Simulation summary

Experimentally, HgTe (F-43m) has a volume of 33.50 Å³/atom (diffraction). r2SCAN+D3(BJ)-ATM predicts that zinc-blende HgTe has a volume of 35.0 Å³ per atom.
PBE predicts that the (001) facet of ordered Ge0.25Si0.75 (P2/m, no. 10) (H-terminated 20.1 Å slab) has an ionization energy of 4.24 eV.